DFT results

Compound	Space group	Theory	Result	experimental value
InSe₃Si	P-31m	Boltzmann equation in r2SCAN+rVV10	wave-like tunneling fraction of the lattice thermal conductivity at room temperature from the Boltzmann transport equation with r2SCAN 3.58 %; κL anisotropy (max/min) at room temperature from the r²SCAN phonon BTE 2.76; smallest principal value of the lattice thermal conductivity tensor at room temperature from the Boltzmann transport equation with r²SCAN 1.54 W/(m K); mean ratio of phonon line width to phonon frequency at room temperature (DFT-BTE, r2SCAN) 1.78 %; direction-averaged lattice thermal conductivity κL at room temperature from dispersion-corrected r2SCAN 3.4 W/(m K)	-
AlBCu₂Se₄	I-4	Boltzmann equation in r2SCAN	wave-like tunneling fraction of the lattice thermal conductivity at room temperature from the Boltzmann transport equation with r2SCAN 2.58 %; κL,max/κL,min (r2SCAN, 300 K) 1.1; κ_lat along the lowest-conductivity axis (T = 300 K, r²SCAN) 4.87 W/(m K); mean relative phonon linewidth at room temperature (r2SCAN) 2.0 %; average κL at room temperature (BTE, r2SCAN) 5.04 W/(m K)	-
SrLu3AlSiO9	P21/c	Boltzmann equation in r2SCAN	wave-like tunneling fraction of the lattice thermal conductivity at room temperature from the Boltzmann transport equation with r2SCAN 28.00 %; mean relative phonon linewidth at room temperature (r2SCAN) 3.9 %; mean phonon thermal conductivity at room temperature calculated with the r2SCAN functional 1.9 W/(m K)	-
ordered SiTe₀.₅S₁.₅	P222₁	Boltzmann equation in r2SCAN+rVV10	wave-like tunneling fraction of the lattice thermal conductivity at room temperature from the Boltzmann transport equation with r2SCAN 1.80 %; κL anisotropy (max/min) at room temperature from the r²SCAN phonon BTE 1.18; smallest principal value of the lattice thermal conductivity tensor at room temperature from the Boltzmann transport equation with r²SCAN 3.81 W/(m K); mean ratio of phonon line width to phonon frequency at room temperature (DFT-BTE, r2SCAN) 0.70 %; direction-averaged lattice thermal conductivity κL at room temperature from dispersion-corrected r2SCAN 4.2 W/(m K)	-
tetragonal perovskite O₃PbTi	-	Boltzmann equation in r2SCAN	wave-like tunneling fraction of the lattice thermal conductivity at room temperature from the Boltzmann transport equation with r2SCAN 6.50 %; κL,max/κL,min (r2SCAN, 300 K) 1.8; κ_lat along the lowest-conductivity axis (T = 300 K, r²SCAN) 3.69 W/(m K); mean relative phonon linewidth at room temperature (r2SCAN) 3.5 %; average κL at room temperature (BTE, r2SCAN) 5.67 W/(m K)	thermal conductivity 2 W/(m K) (single crystal)
tetragonal CdCu₂GeSe₄	-	Boltzmann equation in r2SCAN	wave-like tunneling fraction of the lattice thermal conductivity at room temperature from the Boltzmann transport equation with r2SCAN 2.88 %; κL anisotropy (max/min) at room temperature from the r²SCAN phonon BTE 1.12; smallest principal value of the lattice thermal conductivity tensor at room temperature from the Boltzmann transport equation with r²SCAN 3.85 W/(m K); mean relative phonon linewidth at room temperature (r2SCAN) 3.8 %; average κL at room temperature (BTE, r2SCAN) 4.15 W/(m K)	-
Cu₂S₃SiTeZn	Cm	Boltzmann equation in r2SCAN	wave-like tunneling fraction of the lattice thermal conductivity at room temperature from the Boltzmann transport equation with r2SCAN 1.70 %; κL anisotropy (max/min) at room temperature from the r²SCAN phonon BTE 1.27; smallest principal value of the lattice thermal conductivity tensor at room temperature from the Boltzmann transport equation with r²SCAN 5.11 W/(m K); mean relative phonon linewidth at room temperature (r2SCAN) 2.9 %; mean phonon thermal conductivity at room temperature calculated with the r2SCAN functional 5.65 W/(m K)	-
alumotantite (AlO₄Ta)	-	Boltzmann equation in r2SCAN	wave-like tunneling fraction of the lattice thermal conductivity at room temperature from the Boltzmann transport equation with r2SCAN 5.53 %; κL anisotropy (max/min) at room temperature from the r²SCAN phonon BTE 2.04; smallest principal value of the lattice thermal conductivity tensor at room temperature from the Boltzmann transport equation with r²SCAN 6.89 W/(m K); mean ratio of phonon line width to phonon frequency at room temperature (DFT-BTE, r2SCAN) 1.23 %; average κL at room temperature (BTE, r2SCAN) 11.20 W/(m K)	AlO4Ta (C2/m): thermal conductivity 3.9 W/(m K) (polycrystal, 94.5% dense, 298 K, laser flash with DSC heat capacity)
Cd3O2S	Cc	Boltzmann equation in r2SCAN	wave-like tunneling fraction of the lattice thermal conductivity at room temperature from the Boltzmann transport equation with r2SCAN 4.08 %; κL anisotropy (max/min) at room temperature from the r²SCAN phonon BTE 1.15; smallest principal value of the lattice thermal conductivity tensor at room temperature from the Boltzmann transport equation with r²SCAN 3.50 W/(m K); mean ratio of phonon line width to phonon frequency at room temperature (DFT-BTE, r2SCAN) 1.57 %; average κL at room temperature (BTE, r2SCAN) 3.81 W/(m K); r²SCAN κl,avg at room temperature and grain size d = 50 nm 2.3 W/(m K)	-
AsCsO₃	P2₁/c	Boltzmann equation in r2SCAN	wave-like tunneling fraction of the lattice thermal conductivity at room temperature from the Boltzmann transport equation with r2SCAN 19.00 %; κL anisotropy (max/min) at room temperature from the r²SCAN phonon BTE 2.25; smallest principal value of the lattice thermal conductivity tensor at room temperature from the Boltzmann transport equation with r²SCAN 0.66 W/(m K); mean ratio of phonon line width to phonon frequency at room temperature (DFT-BTE, r2SCAN) 4.60 %; mean phonon thermal conductivity at room temperature calculated with the r2SCAN functional 1.01 W/(m K)	-
AgBO₄Zn₂	I-42m	Boltzmann equation in r2SCAN	wave-like tunneling fraction of the lattice thermal conductivity at room temperature from the Boltzmann transport equation with r2SCAN 3.11 %; κL anisotropy (max/min) at room temperature from the r²SCAN phonon BTE 1.38; smallest principal value of the lattice thermal conductivity tensor at room temperature from the Boltzmann transport equation with r²SCAN 5.32 W/(m K); mean ratio of phonon line width to phonon frequency at room temperature (DFT-BTE, r2SCAN) 1.99 %; mean phonon thermal conductivity at room temperature calculated with the r2SCAN functional 6.7 W/(m K)	-
CaMg2P2	P63/mmc	Boltzmann equation in r2SCAN	wave-like tunneling fraction of the lattice thermal conductivity at room temperature from the Boltzmann transport equation with r2SCAN 3.35 %; κL anisotropy (max/min) at room temperature from the r²SCAN phonon BTE 1.24; smallest principal value of the lattice thermal conductivity tensor at room temperature from the Boltzmann transport equation with r²SCAN 5.14 W/(m K); mean ratio of phonon line width to phonon frequency at room temperature (DFT-BTE, r2SCAN) 1.29 %; mean phonon thermal conductivity at room temperature calculated with the r2SCAN functional 6 W/(m K)	-
Ag₆Cd₃S₃Sb₄Se₉	R3	Boltzmann equation in r2SCAN	wave-like tunneling fraction of the lattice thermal conductivity at room temperature from the Boltzmann transport equation with r2SCAN 37.12 %; κL anisotropy (max/min) at room temperature from the r²SCAN phonon BTE 1.04; smallest principal value of the lattice thermal conductivity tensor at room temperature from the Boltzmann transport equation with r²SCAN 0.39 W/(m K); mean ratio of phonon line width to phonon frequency at room temperature (DFT-BTE, r2SCAN) 7.07 %; mean phonon thermal conductivity at room temperature calculated with the r2SCAN functional 0.39 W/(m K)	-
Cu2CdGeTe4	I-42m	Boltzmann equation in r2SCAN+rVV10	wave-like tunneling fraction of the lattice thermal conductivity at room temperature from the Boltzmann transport equation with r2SCAN 1.64 %; κL anisotropy (max/min) at room temperature from the r²SCAN phonon BTE 1.28; smallest principal value of the lattice thermal conductivity tensor at room temperature from the Boltzmann transport equation with r²SCAN 4.33 W/(m K); mean ratio of phonon line width to phonon frequency at room temperature (DFT-BTE, r2SCAN) 1.65 %; direction-averaged lattice thermal conductivity κL at room temperature from dispersion-corrected r2SCAN 5.1 W/(m K)	-
C₃Ca₂MgO₉	P31c	Boltzmann equation in r2SCAN	wave-like tunneling fraction of the lattice thermal conductivity at room temperature from the Boltzmann transport equation with r2SCAN 32.00 %; κL anisotropy (max/min) at room temperature from the r²SCAN phonon BTE 1.05; smallest principal value of the lattice thermal conductivity tensor at room temperature from the Boltzmann transport equation with r²SCAN 2.10 W/(m K); mean ratio of phonon line width to phonon frequency at room temperature (DFT-BTE, r2SCAN) 3.90 %; mean phonon thermal conductivity at room temperature calculated with the r2SCAN functional 2.13 W/(m K)	-
Cu₂S₂Se₂SnZn	Fmm2	Boltzmann equation in r2SCAN	wave-like tunneling fraction of the lattice thermal conductivity at room temperature from the Boltzmann transport equation with r2SCAN 1.64 %; κL anisotropy (max/min) at room temperature from the r²SCAN phonon BTE 1.32; smallest principal value of the lattice thermal conductivity tensor at room temperature from the Boltzmann transport equation with r²SCAN 6.22 W/(m K); mean ratio of phonon line width to phonon frequency at room temperature (DFT-BTE, r2SCAN) 2.41 %; mean phonon thermal conductivity at room temperature calculated with the r2SCAN functional 7.2 W/(m K)	-
ordered LiZnIn₀.₅Ga₀.₅P₂	P-4m2	Boltzmann equation in r2SCAN	wave-like tunneling fraction of the lattice thermal conductivity at room temperature from the Boltzmann transport equation with r2SCAN 1.56 %; mean ratio of phonon line width to phonon frequency at room temperature (DFT-BTE, r2SCAN) 1.82 %	-
Ruddlesden–Popper Ba₃O₇Zr₂	-	Boltzmann equation in r2SCAN	wave-like tunneling fraction of the lattice thermal conductivity at room temperature from the Boltzmann transport equation with r2SCAN 14.00 %; κL anisotropy (max/min) at room temperature from the r²SCAN phonon BTE 1.89; smallest principal value of the lattice thermal conductivity tensor at room temperature from the Boltzmann transport equation with r²SCAN 1.97 W/(m K); mean ratio of phonon line width to phonon frequency at room temperature (DFT-BTE, r2SCAN) 4.40 %; mean phonon thermal conductivity at room temperature calculated with the r2SCAN functional 3.1 W/(m K)	-
Al₂GeS	I-42d	Boltzmann equation in r2SCAN	wave-like tunneling fraction of the lattice thermal conductivity at room temperature from the Boltzmann transport equation with r2SCAN 1.50 %; κL anisotropy (max/min) at room temperature from the r²SCAN phonon BTE 1.06; smallest principal value of the lattice thermal conductivity tensor at room temperature from the Boltzmann transport equation with r²SCAN 16.35 W/(m K); mean ratio of phonon line width to phonon frequency at room temperature (DFT-BTE, r2SCAN) 0.71 %; average κL at room temperature (BTE, r2SCAN) 16.70 W/(m K)	-
AlAuSnTe₄	Imma	Boltzmann equation in r2SCAN+rVV10	wave-like tunneling fraction of the lattice thermal conductivity at room temperature from the Boltzmann transport equation with r2SCAN 18.68 %; mean ratio of phonon line width to phonon frequency at room temperature (DFT-BTE, r2SCAN) 4.89 %	-
CdMn5Al4As4Se6	Pm	Boltzmann equation in r2SCAN	wave-like tunneling fraction of the lattice thermal conductivity at room temperature from the Boltzmann transport equation with r2SCAN 2.28 %; mean relative phonon linewidth at room temperature (r2SCAN) 1.1 %	-
Ru2TiGe	P63/mmc	Boltzmann equation in r2SCAN	wave-like tunneling fraction of the lattice thermal conductivity at room temperature from the Boltzmann transport equation with r2SCAN 14.00 %; mean ratio of phonon line width to phonon frequency at room temperature (DFT-BTE, r2SCAN) 6.00 %	-
SrTe₄Y₂	P2/m	Boltzmann equation in r2SCAN+rVV10	wave-like tunneling fraction of the lattice thermal conductivity at room temperature from the Boltzmann transport equation with r2SCAN 3.50 %; κL anisotropy (max/min) at room temperature from the r²SCAN phonon BTE 1.77; smallest principal value of the lattice thermal conductivity tensor at room temperature from the Boltzmann transport equation with r²SCAN 2.67 W/(m K); mean ratio of phonon line width to phonon frequency at room temperature (DFT-BTE, r2SCAN) 1.19 %; average κL at room temperature (BTE, r2SCAN) 3.82 W/(m K)	-
SeSi	Cmc2₁	Boltzmann equation in r2SCAN+D4	wave-like tunneling fraction of the lattice thermal conductivity at room temperature from the Boltzmann transport equation with r2SCAN 0.67 %; average κL at room temperature (BTE, r2SCAN) 10.05 W/(m K); average frequency-normalised phonon broadening at room temperature from r2SCAN including dispersion interactions 1.4 %; smallest principal value of the lattice thermal conductivity tensor at room temperature from the Boltzmann transport equation with r²SCAN 1.14 W/(m K); lattice thermal conductivity anisotropy κ_max/κ_min at room temperature (dispersion-corrected r2SCAN) 13.2	-
pyrite-type O₂Sn	-	Boltzmann equation in r2SCAN	wave-like tunneling fraction of the lattice thermal conductivity at room temperature from the Boltzmann transport equation with r2SCAN 1.64 %; κL anisotropy (max/min) at room temperature from the r²SCAN phonon BTE 1.00; smallest principal value of the lattice thermal conductivity tensor at room temperature from the Boltzmann transport equation with r²SCAN 19.92 W/(m K); mean ratio of phonon line width to phonon frequency at room temperature (DFT-BTE, r2SCAN) 1.02 %; mean phonon thermal conductivity at room temperature calculated with the r2SCAN functional 19.9 W/(m K)	O2Sn (P42/mnm): thermal conductivity 0.302 W/(cm K) (ceramic, 310.5 K, 98 wt% O2Sn, bulk density 6.56 g/cm3)
Y2Pt2O7	Pnma	Boltzmann equation in r2SCAN	wave-like tunneling fraction of the lattice thermal conductivity at room temperature from the Boltzmann transport equation with r2SCAN 10.00 %; κL anisotropy (max/min) at room temperature from the r²SCAN phonon BTE 1.19; smallest principal value of the lattice thermal conductivity tensor at room temperature from the Boltzmann transport equation with r²SCAN 5.57 W/(m K); mean ratio of phonon line width to phonon frequency at room temperature (DFT-BTE, r2SCAN) 2.40 %; mean phonon thermal conductivity at room temperature calculated with the r2SCAN functional 5.9 W/(m K)	-
Ga₃LiP₄Sn	R3m	Boltzmann equation in r2SCAN+rVV10	wave-like tunneling fraction of the lattice thermal conductivity at room temperature from the Boltzmann transport equation with r2SCAN 2.05 %; lattice thermal conductivity anisotropy κ_max/κ_min at room temperature (dispersion-corrected r2SCAN) 5.3; κ_lat along the lowest-conductivity axis (T = 300 K, r2SCAN+rVV10) 4.13 W/(m K); average frequency-normalised phonon broadening at room temperature from r2SCAN including dispersion interactions 1.0 %; average κL at room temperature (BTE, r2SCAN) 15.97 W/(m K)	-
BeCuGaSe₃	Cm	Boltzmann equation in r2SCAN	wave-like tunneling fraction of the lattice thermal conductivity at room temperature from the Boltzmann transport equation with r2SCAN 0.65 %; κL anisotropy (max/min) at room temperature from the r²SCAN phonon BTE 1.31; smallest principal value of the lattice thermal conductivity tensor at room temperature from the Boltzmann transport equation with r²SCAN 9.31 W/(m K); mean ratio of phonon line width to phonon frequency at room temperature (DFT-BTE, r2SCAN) 1.24 %; average κL at room temperature (BTE, r2SCAN) 10.68 W/(m K)	-
AlO₈Te₂V	P2₁/c	Boltzmann equation in r2SCAN+D4	wave-like tunneling fraction of the lattice thermal conductivity at room temperature from the Boltzmann transport equation with r2SCAN 15.00 %; average κL at room temperature (BTE, r2SCAN) 3.16 W/(m K); average frequency-normalised phonon broadening at room temperature from r2SCAN including dispersion interactions 1.9 %; smallest principal value of the lattice thermal conductivity tensor at room temperature from the Boltzmann transport equation with r²SCAN 2.09 W/(m K); lattice thermal conductivity anisotropy κ_max/κ_min at room temperature (dispersion-corrected r2SCAN) 1.8	-
Sb₂Zn	Pbca	Boltzmann equation in r2SCAN	wave-like tunneling fraction of the lattice thermal conductivity at room temperature from the Boltzmann transport equation with r2SCAN 2.61 %; κL anisotropy (max/min) at room temperature from the r²SCAN phonon BTE 1.67; smallest principal value of the lattice thermal conductivity tensor at room temperature from the Boltzmann transport equation with r²SCAN 5.02 W/(m K); mean ratio of phonon line width to phonon frequency at room temperature (DFT-BTE, r2SCAN) 0.91 %; average κL at room temperature (BTE, r2SCAN) 6.44 W/(m K)	-
BeMgTe₂	I-42d	Boltzmann equation in r2SCAN+rVV10	wave-like tunneling fraction of the lattice thermal conductivity at room temperature from the Boltzmann transport equation with r2SCAN 0.73 %; κL anisotropy (max/min) at room temperature from the r²SCAN phonon BTE 1.13; smallest principal value of the lattice thermal conductivity tensor at room temperature from the Boltzmann transport equation with r²SCAN 14.18 W/(m K); mean ratio of phonon line width to phonon frequency at room temperature (DFT-BTE, r2SCAN) 0.49 %; average κL at room temperature (BTE, r2SCAN) 15.38 W/(m K); direction-averaged lattice thermal conductivity κL for 20 nm grains at room temperature from dispersion-corrected r2SCAN 3.1 W/(m K)	-
Cl₃OPr₂	C2/m	Boltzmann equation in r2SCAN+rVV10	wave-like tunneling fraction of the lattice thermal conductivity at room temperature from the Boltzmann transport equation with r2SCAN 3.00 %; κL anisotropy (max/min) at room temperature from the r²SCAN phonon BTE 3.17; smallest principal value of the lattice thermal conductivity tensor at room temperature from the Boltzmann transport equation with r²SCAN 1.93 W/(m K); mean ratio of phonon line width to phonon frequency at room temperature (DFT-BTE, r2SCAN) 1.50 %; direction-averaged lattice thermal conductivity κL at room temperature from dispersion-corrected r2SCAN 3.8 W/(m K)	-